Simulation summary

Compound; Space group; Case; experiment; Method; Average volume per atom [Å^3/atom]
Y2RuNiZn; Imm2; -; -; HSEsol; 19
hexagonal Co9NiIr2; P-62m, no. 189; -; -; r²SCAN; 11
Mg2AuN; R-3m; -; -; GGA-PBEsol; 14
orthorhombic Pb2SnSe3; Immm, no. 71; -; -; MACE-MPA-0 (machine-learned potential); 29
tetragonal ordered Ta2Si0.75Ge0.25; P422, no. 89; -; -; MACE-MPA-0 (machine-learned potential); 16
cubic RhPSe; P2_13, no. 198; -; -; LDA; 16
low cristobalite (silicon(IV) oxide); -; (001) plane strained biaxially by +0.5%; unstrained SiO2 (P41212): volume = 14.36 Å³/atom (301 K, diffraction); GGA-PBEsol; 15
Mn2CoNi; I-4m2; -; -; PET-OMat-S (machine-learned potential); 11
tetragonal RuIrGa2; P4/mmm, no. 123; -; -; PET-MAD-S 1.6 (machine-learned potential); 14
K2MoO2S2; C2/c; -; -; GGA-PBEsol; 23
MoPt2Co; P4/mmm; -; -; OFR2; 14
hexagonal NbPdS2; P-6m2, no. 187; -; -; OFR2; 18
tetragonal Al3NP2; P-4m2, no. 115; uniaxial strain ∥ [001]: -1.5%; -; r2SCANh; 16
MgZn3SeSTe2; Pm; -; -; r²SCAN; 26
1T-germanium ditelluride; P-3m1, no. 164; -; -; LDA; 26
Sc2NiP; Amm2; -; -; r2SCAN-L; 17
monoclinic YCuTeS; Cm, no. 8; -; -; BLYP; 26
triclinic GaPSSe3; P1, no. 1; -; -; PET-OMAD-S (machine-learned potential); 24
Na4RaP2; R-3m; -3% uniaxial strain along [1-100]; -; GGA-PBEsol; 25
trigonal TaNb2Ti2N5; P3m1, no. 156; -; -; GGA-PBEsol; 10
SrAg2Se2; P-3m1; -; -; r²SCAN; 25
rhombohedral NiCoSe2; R-3m, no. 166; -; -; GGA-PBEsol; 17
trigonal Ga2AlP2As; P-3m1, no. 164; pressure: 6 GPa; -; GFN1-xTB (tight binding); 17
PdLiIn2; Fm-3m; -; -; MACE-MPA-0 (machine-learned potential); 18